| Formula | Symmetry | System | Functional | Result | measured |
|---|---|---|---|---|---|
| K2P4S11 | C2, No. 5 | - | r2SCAN+rVV10 | density ρ 2.23 g cm⁻³; energy relative to the most stable decomposition products 3 meV atom⁻¹; energy of cohesion 3.47 eV per atom | - |
| K3Zn2F7 | I4/mmm | - | r2SCAN+rVV10 | compression modulus 67 GPa | - |
| CaMgC | Pnma, No. 62 | - | DFT (r2SCAN) | density ρ 2.30 g cm⁻³; energy of cohesion 3.61 eV per atom | - |
| AgInGeSe4 | I-4 | - | HSE06+D3 | calculated minimum vertical gap between the valence and conduction bands 1.93 eV; density ρ 5.80 g cm⁻³; energy relative to the most stable decomposition products -21 meV atom⁻¹ | - |
| SrAl2O4 | P6322 | - | r2SCAN+U | ΔH_f -3.36 eV per atom | SrAl2O4 (P21): formation enthalpy -2340.5 kJ/mol, or -3.4654 eV/atom (298 K) |
| cubic PbF2 | - | - | DFT (r2SCAN) | ΔH_f -2.56 eV per atom | formation enthalpy -675.99 kJ/mol (β, 298.15 K) |
| NaAg2PS4 | I222 | - | r2SCAN+rVV10 | density ρ 3.97 g cm⁻³; energy relative to the most stable decomposition products 8 meV atom⁻¹; energy of cohesion 3.43 eV per atom | - |
| K2NaScBr6 | Fm-3m, No. 225 | - | r2SCAN+rVV10 | magnetic moment per atom 0.00 μB per atom | - |
| NaOsWO6 | P21/m | - | r2SCAN+rVV10 | magnetic moment per atom 0.00 μB per atom | - |
| K2Na4Te3 | I4/mmm, No. 139 | - | hybrid DFT (HSE06) | calculated minimum vertical gap between the valence and conduction bands 2.78 eV | - |
| RbFe(SO4)2 | C2/m | - | r2SCAN+U | magnetic moment per atom 0.00 μB per atom | - |
| Cu3SbSe4 | I-42m | - | hybrid DFT (HSE06) | volume 22.9 Å3/atom | volume 22.59 Å³/atom (diffraction) |
| K2P4O11 | C2, No. 5 | - | DFT (PBEsol) | density ρ 2.26 g cm⁻³ | - |
| NaReO4 | P4/nbm, No. 125 | - | DFT (r2SCAN) | magnetic moment per atom 0.00 μB per atom | - |
| AlVO4 | I-4, No. 82 | - | DFT (r2SCAN) | volume 20.4 Å3/atom | - |
| PaOF3 | R3m, No. 160 | - | r2SCAN+rVV10 | ΔH_f -3.90 eV per atom | - |
| rock-salt EuS | - | - | r2SCAN+D3 | density ρ 6.15 g cm⁻³; energy relative to the most stable decomposition products -534 meV atom⁻¹; N(E_F) 0.36 per eV per atom | density 5.7 g/cm³ (cubic) |
| BaAl(BO3)(CO3) | R3c, No. 161 | - | DFT (PBE) | magnetic moment per atom 0.00 μB per atom | - |
| Ni5Al3Si2 | P4/mmm | - | DFT (PBE) | ΔH_f -0.55 eV per atom | - |
| Cs2RuCl6 | Fm-3m, No. 225 | - | r2SCAN+rVV10 | density ρ 3.72 g cm⁻³; energy relative to the most stable decomposition products -99 meV atom⁻¹; energy of cohesion 3.41 eV per atom | - |
| GeI4 | I-43m, No. 217 | - | r2SCAN+rVV10 | density ρ 3.91 g cm⁻³; energy relative to the most stable decomposition products 46 meV atom⁻¹; energy of cohesion 2.23 eV per atom | GeI4 (Pa-3): cohesive energy 1.92 eV per atom (heats of formation); GeI4 (cubic, Pa-3): density 4.322 g/cm³ (299 K) |
| Rb3DyF6 | Fm-3m, No. 225 | - | DFT (r2SCAN) | volume 21.9 Å3/atom | - |
| Cu(AsF6)F | Imma | - | DFT (r2SCAN) | max. atomic moment 0.75 μB; μ_0M_s 0.00 T; energy of the lowest non-ferromagnetic order relative to the ferromagnetic state -27 meV per magnetic atom | - |
| CuMgO2 | P4/mmm, No. 123 | - | r2SCAN+rVV10 | volume 9.9 Å3/atom | - |
| Cs2CaThO4 | Pnnm, No. 58 | - | DFT (r2SCAN) | ΔH_f -2.80 eV per atom | - |
| delafossite AgInO2 | R-3m, No. 166 | - | DFT (r2SCAN) | calculated minimum vertical gap between the valence and conduction bands 1.51 eV | smallest direct gap 3.0 eV (3-layer polytype, powder, diffuse reflectance) |
| LiMnN | P21/c, No. 14 | - | DFT (r2SCAN) | density ρ 4.10 g cm⁻³; energy of cohesion 3.79 eV per atom; N(E_F) 0.06 per eV per atom | - |
| SrTa2O6 | Pnma, No. 62 | - | hybrid DFT (HSE06) | ΔH_f -3.13 eV per atom | - |
| Li2BaF4 | P2, No. 3 | start: r²SCAN | GW (G0W0 from r2SCAN) | calculated electronic band gap 11.10 eV | - |
| Cs2ScSbTe4 | P2/m, No. 10 | - | r2SCAN+D3 | density ρ 5.25 g cm⁻³; energy relative to the most stable decomposition products 6 meV atom⁻¹ | - |
| La2SnI2 | R-3m, No. 166 | - | r2SCAN+rVV10 | calculated minimum vertical gap of the isolated monolayer minus its band gap 0.14 eV; depth of the highest occupied state below the vacuum level in an isolated layer 4.63 eV; work function difference ΔΦ between the two faces of a free-standing layer 0.00 eV; calculated band gap increase from bulk to freestanding monolayer 0.03 eV; net magnetic moment per unit area of a freestanding monolayer 0 μB per nm² | - |
| BaCo2Sb2 | I4/mmm, No. 139 | - | r2SCAN+rVV10 | max. atomic moment 1.09 μB; μ_0M_s 0.21 T; absolute value of the spin polarization at E_F 2 %; energy of the lowest non-ferromagnetic order relative to the ferromagnetic state 11 meV per magnetic atom | - |